compound  symmetry  case  measured  functional  remark  bulk modulus [GPa]
Ta5W2  C2/m  -  -  HSE06  -  231
epsilon-TiO  -  -  -  GFN1-xTB (tight binding)  -  166
PbSi4C5  Cm  -  -  PET-OMat-S (machine-learned potential)  -  177
HfNbGaC  P-6m2, #187  -  -  PET-OMat-S (machine-learned potential)  -  152
Ag5Ni3  P2/m, #10  -  -  PBEsol  -  147
TiTa4Mn5  P4/mmm  -  -  r2SCAN  -  239
MgSc2SiS6  R-3, #148  -  -  HSE06  -  71
Zn3SiGe2C3S3  P31c, #159  -  -  PET-OMat-S (machine-learned potential)  -  110
Sc4PtCu2Ga  R-3m, #166  -  -  PET-OMat-S (machine-learned potential)  -  97
Rb2HCl  P4/mmm  -  -  PET-OMAD-S (machine-learned potential)  -  14
ZnMg4Se2Te3  C2/m, #12  -  -  PET-OMat-S (machine-learned potential)  -  32
Ca2ZnO3  P-3m1  -  -  rigid-ion Morse (force field)  -  131
Li2Y2SiS6  Cc, #9  -  -  PBEsol  -  42
Re5Fe3  Cmmm  -  -  LDA  -  377
RhFeNi2O6  R3  R3 order with 50% unlike pairs  -  SevenNet-0 (machine-learned potential)  -  121
Sr4BaS5  I4/mmm, #139  -  -  PET-OMat-S (machine-learned potential)  -  46
SrCuGa  P63/mmc, #194  -  -  PET-OMAD-S (machine-learned potential)  -  42
RuNi3  Pm-3m, #221  -  -  LDA  -  283
YAuCu4  F-43m, #216  -  -  MACE-MPA-0 (machine-learned potential)  -  109
ilmenite-type CaSnO3  -  -  CaSnO3 (Pnma): bulk modulus 162.6 GPa (single crystal, single-crystal X-ray diffraction under pressure)  r2SCAN  -  138
Ta2WGe2  P4/mbm, #127  -  -  PBEsol  -  219
AlS2  P-1, #2  -  -  PET-OMat-S+D3(BJ) (machine-learned potential)  doubtful: it relaxed to a cell whose proportions differ from the given one's by over 8%  25
MnFeCo4Ga2  R3m, #160  ordered, space group R3m, 75% unlike pairs  -  MACE-MPA-0 (machine-learned potential)  -  182
MgTaAg6  P4/mmm, #123  constrained to the MgTaPd6 lattice  -  SevenNet-0 (machine-learned potential)  -  195
TiCo2Ga  Fm-3m  -  -  AM05  -  201
CsScS2  R-3m, #166  -  -  MACE-MPA-0 (machine-learned potential)  -  44
Y2AuPd3  P4mm, #99  -  -  r2SCAN  -  108
LaRuC2  Cmcm, #63  -  -  MACE-MPA-0 (machine-learned potential)  -  175
Zn4S2SeTe  I-42m, #121  -  -  PET-MAD-S 1.6 (machine-learned potential)  -  62
InSnO3  P-31m, #162  -  -  r2SCAN  -  92
NbAu4  I4/m, #87  -  -  r2SCAN  -  174
SrCo3B  Imma, #74  -  -  PBEsol  -  112